As measured, CuSe (P63/mmc) has a formation enthalpy of -39.6 kJ/mol (at 298 K, by calorimetry). According to revPBE+D3(BJ), CuSe in P4/nmm (remark: doubtful: it includes the strain energy of another functional's geometry) has a formation energy of 0.0 eV/atom. According to r²SCAN, Sn2CSi9 in P3 (remark: doubtful: it includes the strain energy of another functional's geometry) has a formation energy of 0.2 eV/atom. According to PET-MAD-S 1.6 (machine-learned potential), SnGe3HfSiN8 in Pm has a formation energy of -0.5 eV/atom. At the LDA level, In2GaP3 in Imm2 shows a formation energy of -0.3 eV/atom.